Computed values

Task: estimate the PBE result for RbCo9Au5 (space group P6_3/mmc, hexagonal).
Answer: formation energy 0.38 eV/atom

Q: What does SCAN give for LaYAl2O6 (space group R32)?
A: The theoretical band gap is 5.14 eV.

Task: estimate the PBE result for AgPdGa6 (space group P4/mmm).
Answer: formation energy -0.10 eV/atom

Task: estimate the r2SCAN result for InGaAl2N4 (space group P-6m2, hexagonal) (at 6 GPa).
Answer: change in volume -3.139 %

Task: estimate the LDA result for beta-silicon nitride (-2.4% biaxial strain in the (0001) plane).
Answer: energy relative to the unstrained cell 22.04 meV/atom and mean in-plane stress, positive in tension -14.11 GPa

Q: What does PBE give for WN (space group I4/mmm) (-1.2% biaxial strain in the (001) plane)?
A: The volume is 12.2 Å³/atom.
Measurements on unstrained WN (P-6m2) find a volume of 10.23 Å³/atom (diffraction).

Q: What does LDA give for ordered Ga0.6Al0.4P (space group R3m, rhombohedral)?
A: The theoretical band gap is 1.37 eV.

Q: What does PBEsol give for Ag2TaNbO6 (space group R3, rhombohedral) (+2% biaxial strain in the (0001) plane, other dimensions held)?
A: The mean electron effective mass is 0.81 m_e.

Task: estimate the EAM (force field) result for CoNi2Cu (space group P4mm, tetragonal) (-3% biaxial strain in the (001) plane, other dimensions held).
Answer: energy relative to the unstrained cell 25.34 meV/atom and mean in-plane stress, positive in tension -13.06 GPa

Task: estimate the r2SCAN result for Pb5HfMn4O15 (space group Cmm2, orthorhombic).
Answer: net magnetic moment 0.48 μB/atom

Task: estimate the PBE+D3(BJ) result for GaNbSe4 (space group P2/m, monoclinic) (on the lattice of GaNbS4).
Answer: density of states within about 0.2 eV of the Fermi level 0.350 states/eV per atom

Q: What does PBE+D3(BJ) give for Na2CdPb (space group F-43m) (remark: doubtful)?
A: The mean Fermi velocity is 7.392 10⁵ m/s.